Simulation summary

With LDA, we obtain for HfN (P63mc) a bulk modulus of 209 GPa. When HfN (Fm-3m) is measured, the bulk modulus is 260 GPa.

With TPSS, we obtain for SbBN2 (P-6m2) (fixed AlBN2 cell) a calculated band gap of 0.0 eV.